Computed values

Formula	Symmetry	Functional	Average volume per atom [Å³ per atom]	experimental value
Cu13Mn3	Im-3m, #229	r2SCAN	12.1	-
SrAs2P	C2/m, #12	r2SCAN	24.5	-
SnAg3Te3	R-3, #148	HSEsol	26.4	-
Ta3S2	Aem2, #39	r2SCAN	18.3	volume = 18.05 Å³/atom (diffraction)
Ni5ErH6	P3m1, #156	r2SCAN	8.0	-
Zn2Cu4Y	I4/mmm, #139	r2SCAN	14.4	-
Ge2SiS6	Ibam, #72	r²SCANh	24.0	-
CoSmSrO4	I4mm, #107	r²SCAN+U	12.2	-
CdCa2N2	I4/mmm, #139	r2SCAN	17.2	-
Sb3TeS2	P-3m1	r²SCAN+rVV10	27.8	-
As2S2O9	P21/c	r2SCAN	14.8	volume = 14.13 Å³/atom (diffraction)
3R-MoS2	R3m	HSE06+D3	16.6	volume = 17.61 Å³/atom (diffraction)
Ni2Ba3O6	I4/mmm, #139	r2SCAN	14.9	-
VLi3O4	Pmn2_1, #31	r2SCAN	10.5	volume = 10.65 Å³/atom (diffraction)
TlGaSe2O8	P321, #150	r²SCAN+rVV10	14.8	-
Hf2AsTe2	R-3m	r²SCAN+rVV10	25.8	-
K2Mo3O10	C2/c	r²SCANh	16.2	volume = 16.02 Å³/atom (diffraction)
MnBaPF	P4/nmm, #129	HSE06	21.2	volume = 20.75 Å³/atom (293 K, diffraction)
VMnO4	Imma, #74	r²SCAN+U+rVV10	10.4	-
ZnSeO3·H2O	P2_1/c, #14	r2SCAN	11.3	-
Ag5I4Cl	R3m	r2SCAN	33.7	-
(CH8N5)(C4N5)	P21	PBEsol	11.1	volume = 10.50 Å³/atom (200 K, diffraction)
Ga2Ca	P6_3/mmc, #194	r²SCAN+rVV10	20.7	-
In5CuS8	C2, #5	r²SCAN+rVV10	24.3	-